Computed values

CdBeS2 (Pmc21) | r²SCAN | bulk modulus: 75 GPa
tetragonal Rh$_2$TiGe (I4/mmm) | r²SCAN | bulk modulus: 222 GPa
tetragonal Sc$_4$BBi$_2$ (I4/mmm) | r²SCAN | bulk modulus: 69 GPa
monoclinic Cs$_2$NaMn(CN)$_6$ (P2$_1$/c) | r²SCAN | bulk modulus: 20 GPa
tetragonal Ta$_2$Ge (I4/mcm) | r²SCAN | bulk modulus: 215 GPa
orthorhombic MoFeB$_2$ (Amm2) | r²SCAN | bulk modulus: 271 GPa
rhombohedral K$_4$CdBr$_6$ (R$\bar{3}$c) | r²SCAN+rVV10 | bulk modulus: 18 GPa
HgBeTe2 (P-4m2) | r²SCAN+rVV10 | bulk modulus: 51 GPa
orthorhombic Ni$_5$Ir (Amm2) | r²SCAN | bulk modulus: 231 GPa
Hf3Mn2Pd (P4/mmm) | r²SCAN | bulk modulus: 171 GPa
triclinic Si$_2$C$_2$H$_3$Cl$_5$ (P$\bar{1}$) | r²SCAN+rVV10 | bulk modulus: 10 GPa
orthorhombic BaCa$_2$Sn (Cmcm) | r²SCAN | bulk modulus: 22 GPa
Al2AsP (I-42d) | r²SCAN | bulk modulus: 83 GPa
Tl2S5 (P212121) | r²SCAN+rVV10 | bulk modulus: 20 GPa
MgTaNi2 (P4/mmm) | r²SCAN | bulk modulus: 127 GPa
triclinic Tl$_2$Cu$_3$(SeO$_3$)$_6$ (P$\bar{1}$) | r²SCAN | bulk modulus: 29 GPa
monoclinic chromium orthoniobate (CrNbO$_4$) (C2/m) | r²SCAN+U | bulk modulus: 179 GPa [experiment: CrNbO4 (alloy, P42/mnm): bulk modulus = 180 GPa]
rhombohedral ZnIn$_2$SnO$_6$ (R3) | r²SCAN | bulk modulus: 166 GPa
YCo2Zn5 (Immm) | r²SCAN | bulk modulus: 89 GPa
tetragonal VNi$_2$Zn (P4/mmm) | r²SCAN | bulk modulus: 195 GPa
orthorhombic MgNiIn (Fddd) | r²SCAN | bulk modulus: 87 GPa
monoclinic La$_8$Cu$_7$O$_{19}$ (C2/c) | r²SCAN | bulk modulus: 146 GPa
rock-salt BaTe (Fm-3m) | r²SCAN+rVV10 | bulk modulus: 32 GPa [experiment: bulk modulus = 29.4 GPa (high-pressure x-ray diffraction)]
BaPd5Al2 (Immm) | r²SCAN | bulk modulus: 94 GPa
tetragonal HfTa$_5$B$_4$ (P4/m) | r²SCAN | bulk modulus: 250 GPa
hexagonal ZnMn$_3$N$_2$ (P6$_3$/mmc) | r²SCAN | bulk modulus: 118 GPa
tetragonal Sc$_9$HfZr$_2$ (P4/mmm) | r²SCAN | bulk modulus: 62 GPa
orthorhombic La$_2$Au$_3$Sb (Fmmm) | r²SCAN | bulk modulus: 80 GPa
Ba2InO3Cl (P4/nmm) | r²SCAN | bulk modulus: 72 GPa
tetragonal Ca$_2$LaAgF$_8$ (I4/mmm) | r²SCAN | bulk modulus: 83 GPa
monoclinic Ca$_2$RhSn$_2$ (C2/m) | r²SCAN | bulk modulus: 59 GPa
hexagonal LaAu$_2$ (P6/mmm) | r²SCAN | bulk modulus: 84 GPa